Computed values

Within DFT-PBE, Li7AlSi2 (R-3m) is found to have an atomic volume of 14.6 Å3/atom.

Within DFT-r2SCAN, LiTaO3 (Pnna) is found to have an enthalpy of formation of -2.91 eV atom⁻¹. Measurements on LiTaO3 (hexagonal, R3c) find a formation enthalpy of -1419.2 kJ/mol, or -2.9418 eV/atom (298 K).

Cr(OH)2 (P1) was studied in DFT-r2SCAN, where its calculated bandgap energy equals 1.87 eV.

Within r2SCAN+U+rVV10, SrCaFe2O4 (I4/mmm) is found to have an enthalpy of formation of -2.33 eV atom⁻¹.

Within DFT-r2SCAN, Rb2SrHfO4 (P2/c) is found to have a theoretical density of 6.08 g/cm3, a signed distance to the hull of all other phases (positive above) of 18 meV/atom and an E_coh of 5.38 eV atom⁻¹.

Within DFT-r2SCAN, LuAsO4 (I41/amd) is found to have an electronic contribution to the dielectric constant from r2SCAN of 3.43.

K2TiBr6 (Fm-3m) was studied in DFT-PBE, where its calculated Eg (direct) equals 1.48 eV.

BaRh2O4 (P21/m) was studied in DFT-r2SCAN, where its atomic volume equals 14.3 Å3/atom.

Within r2SCAN+rVV10, SiF (R-3m) is found to have an incompressibility of 25 GPa.

Within DFT-PBE, CaTaN2 (R-3m) is found to have a theoretical density of 8.50 g/cm3, a signed distance to the hull of all other phases (positive above) of 9 meV/atom, an E_coh of 6.37 eV atom⁻¹ and a density of states at the Fermi energy of 0.32 per eV per atom.

Within r2SCAN+U, α-SnO (P4/nmm) is found to have an atomic volume of 17.9 Å3/atom. As measured, SnO (P4/nmm) has a volume of 17.48 Å³/atom (diffraction).

Within r2SCAN+rVV10, Bi2SCl (R-3m) is found to have a calculated bandgap energy of 0.00 eV.

ThRhAl (P-62m) was studied in DFT-r2SCAN, where its atomic volume equals 20.5 Å3/atom.

NaAg4P2 (Cmmm) was studied in r2SCAN+rVV10, where its theoretical density equals 6.88 g/cm3, its signed distance to the hull of all other phases (positive above) equals 63 meV/atom, its E_coh equals 3.10 eV atom⁻¹ and its density of states at the Fermi energy equals 0.17 per eV per atom.

Within DFT-HSE06, NaGeP (P63mc) is found to have a calculated Eg (direct) of 1.96 eV.

Within DFT-r2SCAN, K4CuO4 (Cm) is found to have a largest atomic magnetic moment of 0.40 μ_B, a magnetisation μ0M of 0.07 T and a magnetic energy difference ΔE = E_other − EFM (lowest-energy other order) of 0.0 meV per magnetic atom.

CsAcTe2 (R-3m) was studied in DFT-PBE, where its calculated Eg (direct) equals 2.22 eV.

Within r2SCAN+U, NbMoO2F4 (C2/m) is found to have a largest atomic magnetic moment of 1.64 μ_B, a magnetisation μ0M of 0.00 T and a magnetic energy difference ΔE = E_other − EFM (lowest-energy other order) of -24 meV per magnetic atom.

Within DFT-PBE, YRu3B2 (P6/mmm) is found to have a shear modulus of elasticity of 107 GPa and an E of 278 GPa.

Mg2MnWO6 (Pc) was studied in r2SCAN+U, where its atomic volume equals 10.5 Å3/atom.

BaTiN2 (P4/nmm) was studied in r2SCAN+rVV10, where its net magnetization equals 0.00 μB per atom.

Within DFT-HSE06, Cs2AuSb (Cmcm) is found to have an atomic volume of 43.1 Å3/atom.

Within DFT-r2SCAN, Y2Rh3PtSi4 (P4/nmm) is found to have an enthalpy of formation of -1.20 eV atom⁻¹.

Th2AsN2 (C2/m) was studied in DFT-r2SCAN, where its theoretical density equals 8.53 g/cm3, its E_coh equals 6.62 eV atom⁻¹ and its density of states at the Fermi energy equals 0.124 per eV per atom.